Simulation summary

When BiAs5Sb2Se4Te8 (Pm) is calculated with HSE06+D3, the volume is 28.5 Å³ per atom.

We ran AM05 on Sc2TaNbO8 (Immm) and found that its volume is 11.8 Å³ per atom.

When LiS (Fmmm) is calculated with DFT (PBEsol), the volume is 20.4 Å³ per atom.

We ran PET-MAD-S 1.6 (machine-learned potential) on SrCaSn (P-62m) and found that its volume is 35.1 Å³ per atom. Experimentally, SrCaSn (Pnma) has a volume of 35.12 Å³/atom (diffraction).

We ran DFT (PBEsol) on CsCuAs (C2/m) and found that its volume is 30.0 Å³ per atom.

When Cu4Mg2SiGeSe3S5 (Cm) is calculated with r2SCAN meta-GGA, the volume is 20.0 Å³ per atom.

When Ca3SnGe5P6 (Cm) is calculated with rev-vdW-DF2, the volume is 21.5 Å³ per atom.

When SiBiTe3 (P-31m) is calculated with PBEsol+D3, the volume is 31.2 Å³ per atom.

We ran vdW-DF2 on La2AgAuGa4 (Amm2) and found that its volume is 24.4 Å³ per atom.

When Co2AgCu (R3m) is calculated with PET-OMat-S (machine-learned potential), the volume is 12.9 Å³ per atom.

When BaSrPbF6 (Imm2) is calculated with r2SCAN meta-GGA, the volume is 17.7 Å³ per atom.

We ran r2SCAN-L on Ba2CrNbO6 (Fm-3m) (remark: not the ground state) and found that its volume is 13.1 Å³ per atom.

We ran DFT (PBEsol) on ScHfN2 (P4/mmm) and found that its volume is 11.2 Å³ per atom.

When InGa3AlP4Sb (Pm) is calculated with DFT (PBEsol), the volume is 22.8 Å³ per atom.

We ran DFT (PBEsol) on MgPd2Zn5 (C2/m) and found that its volume is 14.8 Å³ per atom.

We ran HSE06 hybrid DFT on AgHgSCl (Pmma) and found that its volume is 26.8 Å³ per atom.

We ran r2SCAN meta-GGA on Mg4SnSeS2Te2 (Pm) and found that its volume is 22.9 Å³ per atom.

When MoAl (P4/nmm) is calculated with r2SCAN meta-GGA, the volume is 15.2 Å³ per atom.

We ran DFT (PBEsol) on Nb4CoAs (P4/mcc) and found that its volume is 15.9 Å³ per atom.

We ran PET-MAD-S 1.6 (machine-learned potential) on Ca5Ag (C2/m) and found that its volume is 36.9 Å³ per atom.

We ran PET-OMAD-S (machine-learned potential) on ScHfAg (Pnma) and found that its volume is 20.2 Å³ per atom.

When RbKCaH4 (I4mm) is calculated with HSE06 hybrid DFT, the volume is 20.6 Å³ per atom.

When Zr5MoRh4 (P4/mmm) is calculated with PET-OMAD-S (machine-learned potential), the volume is 17.4 Å³ per atom.

When IrGa2O6 (Pnnm) is calculated with r2SCAN meta-GGA, the volume is 10.7 Å³ per atom.

When LaAl2C2 (P-3m1) is calculated with r2SCAN meta-GGA, the volume is 14.0 Å³ per atom.

We ran MACE-MPA-0 (machine-learned potential) on Cs8S2TeSe (C2/m) and found that its volume is 50.6 Å³ per atom.

We ran DFT (PBEsol) on KCuS (Pnma) and found that its volume is 28.7 Å³ per atom.

When Ti6C3N2 (C2/m) is calculated with PET-MAD-S 1.6 (machine-learned potential), the volume is 10.8 Å³ per atom.

We ran r2SCAN meta-GGA on Mn3Ge (Pm-3m) (remark: doubtful) and found that its volume is 13.5 Å³ per atom.

We ran PET-MAD-S 1.6 (machine-learned potential) on dizirconium silicide (Zr2Si) (P-62m) and found that its volume is 19.9 Å³ per atom. When Zr2Si (I4/mcm) is measured, the volume is 19.29 Å³/atom (diffraction).

When Hf2ZrS3Se3 (P31m) is calculated with MACE-MPA-0+D3(BJ) (machine-learned potential), the volume is 22.9 Å³ per atom.

When W2Rh3Zn (P4/mmm) is calculated with PET-MAD-S 1.6 (machine-learned potential), the volume is 14.2 Å³ per atom.